DFT results

Formula, Symmetry, System, Theory, Remark, Result, lab value
rhombohedral Sc₂InAlO₆, "R3, No. 146", -, DFT (PBEsol), -, lowest q = 0 optical phonon frequency ν_opt (minus sign if imaginary) 167.1 cm^-1, -
trigonal Ga₄TeSeS₂, "P3m1, No. 156", -, SevenNet-0+D3(BJ) (machine-learned potential), -, lowest q = 0 optical phonon frequency ν_opt (minus sign if imaginary) 18.14 cm^-1, -
Mo2SeS3, -, "sheet, +1.6% biaxial strain in its plane", CHGNet 0.3.0 (machine-learned potential), -, lowest q = 0 optical phonon frequency ν_opt (minus sign if imaginary) 119.7 cm^-1, -
trigonal Al₃PAs₂, "P3m1, No. 156", -, r2SCAN+rVV10, -, lowest q = 0 optical phonon frequency ν_opt (minus sign if imaginary) 71.60 cm^-1, -
trigonal MgZnSe₂, "P3m1, No. 156", "+1.6% (0001) biaxial strain, out-of-plane dimension fixed", PET-OMAD-S+D3(BJ) (machine-learned potential), -, lowest q = 0 optical phonon frequency ν_opt (minus sign if imaginary) 47.92 cm^-1, -
tetragonal lutetium niobate (LuNbO₄), "P4̄m2, No. 115", -, DFT (PBEsol), -, lowest q = 0 optical phonon frequency ν_opt (minus sign if imaginary) -173.6 cm^-1, -
trigonal Mg₂Cd₂Se₃Te, "P3m1, No. 156", -, SevenNet-0 (machine-learned potential), -, lowest q = 0 optical phonon frequency ν_opt (minus sign if imaginary) 29.57 cm^-1, -
monoclinic Co₂GeSi, "P2₁, No. 4", -1.2% axial strain in the [001] direction, PET-MAD-S 1.6+D3(BJ) (machine-learned potential), -, lowest q = 0 optical phonon frequency ν_opt (minus sign if imaginary) 123.3 cm^-1, -
rhombohedral InAlAsBi, "R3m, No. 160", -, DFT (LDA), -, lowest q = 0 optical phonon frequency ν_opt (minus sign if imaginary) 38.61 cm^-1, -
anatase-type tin dioxide, -, -, DFT (PBE), -, "lowest q = 0 optical phonon frequency ν_opt (minus sign if imaginary) 140.6 cm^-1; relative permittivity εr (electronic contribution, averaged over directions) 4.311; zero-frequency electronic refractive index (directional average) 2.076", "SnO2 (P42/mnm): electronic permittivity = 4.05 (average over crystal directions); SnO2 (tetragonal, P42/mnm): refractive index = 1.997 (293 K)"
Ti3AlN4, C2/m, -, MACE-MPA-0 (machine-learned potential), -, lowest q = 0 optical phonon frequency ν_opt (minus sign if imaginary) 156.5 cm^-1, -
tetragonal Ag₄OI₂, "I4/mmm, No. 139", keeping the Na₄OI₂ lattice, DFT (PBEsol), -, lowest q = 0 optical phonon frequency ν_opt (minus sign if imaginary) -38.15 cm^-1, -
hcp Ru, P63/mmc, +3% biaxial strain in the (10-10) plane, PET-OMAD-S (machine-learned potential), -, lowest q = 0 optical phonon frequency ν_opt (minus sign if imaginary) 160.8 cm^-1, -
Y2ScGaN4, P4mm, -, DFT (PBEsol), doubtful, lowest q = 0 optical phonon frequency ν_opt (minus sign if imaginary) -220.3 cm^-1, -
cubic Ba₂PbTiO₆, "Fm3̄m, No. 225", -, SevenNet-l3i5 (machine-learned potential), -, lowest q = 0 optical phonon frequency ν_opt (minus sign if imaginary) 55.88 cm^-1, -
hexagonal Sn₃P₄, "P6₃/m, No. 176", -, PET-OMat-S (machine-learned potential), -, lowest q = 0 optical phonon frequency ν_opt (minus sign if imaginary) -113.5 cm^-1, -
orthorhombic In₂GaAs₃, "Imm2, No. 44", "+4.5% shear, axes [001] and [100]", DFT (PBE), -, lowest q = 0 optical phonon frequency ν_opt (minus sign if imaginary) 51.60 cm^-1, -
hexagonal Ru₅Ni, "P6̄m2, No. 187", -, MACE-MPA-0 (machine-learned potential), -, lowest q = 0 optical phonon frequency ν_opt (minus sign if imaginary) 81.60 cm^-1, -
tetragonal Al₂AsSb, "P4̄m2, No. 115", -, PBE+D4, -, lowest q = 0 optical phonon frequency ν_opt (minus sign if imaginary) 75.46 cm^-1, -
monoclinic SnGeSi₂O₈, "P2/m, No. 10", -, MACE-MPA-0+D3(BJ) (machine-learned potential), -, lowest q = 0 optical phonon frequency ν_opt (minus sign if imaginary) 154.5 cm^-1, -
3R-molybdenum diselenide, -, "+1.5% (0001) biaxial strain, out-of-plane dimension fixed", GFN1-xTB (tight binding), doubtful: it relaxed to a cell whose proportions differ from the given one's by over 8%, lowest q = 0 optical phonon frequency ν_opt (minus sign if imaginary) 127.8 cm^-1, -
SnGeO2, P4/nmm, -3% biaxial strain in the (001) plane, rev-vdW-DF2, -, lowest q = 0 optical phonon frequency ν_opt (minus sign if imaginary) 52.16 cm^-1, -
Mg2CdZnSe4, R-3m, -, RPBE, -, lowest q = 0 optical phonon frequency ν_opt (minus sign if imaginary) 46.01 cm^-1, -
rhombohedral Mo₂CSi, "R3̄m, No. 166", -, PET-OMat-S (machine-learned potential), -, lowest q = 0 optical phonon frequency ν_opt (minus sign if imaginary) 86.88 cm^-1, -
cubic CdZn₃O₄, "P4̄3m, No. 215", -, MACE-MPA-0 (machine-learned potential), -, lowest q = 0 optical phonon frequency ν_opt (minus sign if imaginary) 93.43 cm^-1, -
trigonal Al₄Te₂SeS, "P3m1, No. 156", under biaxial strain of -1.5% in the (0001) plane, PBE+D3(BJ), -, lowest q = 0 optical phonon frequency ν_opt (minus sign if imaginary) 21.35 cm^-1, -
magnesium iodide (MgI₂), -, "atomically thin sheet, uniaxial strain of +1.6% in the sheet plane, transverse to the shortest primitive vector, no Poisson relaxation", DFT (PBEsol), -, lowest q = 0 optical phonon frequency ν_opt (minus sign if imaginary) 61.61 cm^-1, -
tetragonal ZrSeN₂S, "I4̄m2, No. 119", -, PET-MAD-S 1.6 (machine-learned potential), -, lowest q = 0 optical phonon frequency ν_opt (minus sign if imaginary) -81.49 cm^-1, -
rhombohedral cesium lead chloride (CsPbCl₃), "R3m, No. 160", under biaxial strain of -1% in the (0001) plane, SevenNet-l3i5 (machine-learned potential), doubtful, lowest q = 0 optical phonon frequency ν_opt (minus sign if imaginary) 15.92 cm^-1, -
trigonal Zn₂NBr, "P3m1, No. 156", -, PET-OMAD-S+D3(BJ) (machine-learned potential), -, lowest q = 0 optical phonon frequency ν_opt (minus sign if imaginary) 65.47 cm^-1, -
orthorhombic Hg₂BeSTe₂, "Imm2, No. 44", -, SevenNet-0 (machine-learned potential), doubtful: it relaxed to a cell whose proportions differ from the given one's by over 8%, lowest q = 0 optical phonon frequency ν_opt (minus sign if imaginary) 16.56 cm^-1, -
rhombohedral ScGaZnO₄, "R3m, No. 160", keeping the InGaZnO₄ lattice, PBEsol+D3(BJ), -, lowest q = 0 optical phonon frequency ν_opt (minus sign if imaginary) 102.1 cm^-1, -